Sr2Cu6P5 (I4/mmm): calculated and measured properties

Lattice constant a: calculated: GGA-PBE 4.113 Å; r²SCAN 4.093 Å | measured: 4.116 Å (293 K, diffraction)
Lattice constant c: calculated: GGA-PBE 24.76 Å; r²SCAN 24.53 Å | measured: 24.649 Å (293 K, powder X-ray diffraction)
Volume: calculated: PET-OMAD-S (machine-learned potential) 15.34 Å³/atom; r²SCAN 15.8 Å³/atom; GGA-PBE 16.11 Å³/atom; GGA-PBEsol 15.33 Å³/atom; r2SCAN+rVV10 15.61 Å³/atom | measured: 16.06 Å³/atom (293 K, diffraction)